Computed values

crystal	symmetry	case	functional	result	measured
WMo3O12	Pm	-	HSEsol	calculated minimum direct band gap 3.511 eV	-
In3Mn2FeO9	Cmc2_1	-	r²SCAN	net magnetic moment μ 0.0 μB/atom	-
L10 FePd	P4/mmm	at 10 GPa	AM05	DOS within ~0.2 eV of EF 0.589 states/eV per atom; ⟨vF⟩ 4.813 10⁵ m/s; spin polarization near the Fermi level -56.51 %; maximum atom-resolved spin moment 2.797 Bohr magnetons	FePd (P4/mmm) at ambient pressure: ordered moment 3.01 μB (for Fe, extrapolated from room temperature to 0 K, by neutron diffraction)
rorisite (CaFCl)	P4/nmm	+3.6% biaxial strain in the (100) plane	PBE	lowest Γ-point phonon frequency excluding acoustic modes (imaginary reported as negative) 104.6 cm^-1; average electronic part of the relative permittivity 2.948; long-wavelength refractive index n∞ averaged over polarisation directions 1.717	unstrained CaFCl (rorisite, P4/nmm): refractive index 1.635 (at 589 nm, along c)
InGaSb2	P3m1	+4.5% shear strain between [11-20] and [1-100]	r²SCAN	strain energy 5.130 meV/atom; shear stress component 1.174 GPa	-
ScCrFeCoO6	R3	-	HSE06	calculated band gap Eg 3.1 eV	-
AgBiO2	P4mm	-	SevenNet-l3i5+D3(BJ) (machine-learned potential)	elastic tensor component C11 59.78 GPa; elastic tensor component C12 94.66 GPa; elastic tensor component C13 35.65 GPa; elastic tensor component C33 40.67 GPa; elastic tensor component C44 14.25 GPa	-
TiSiC2	P3m1	-	PBE	average volume per atom 12 Å^3/atom	-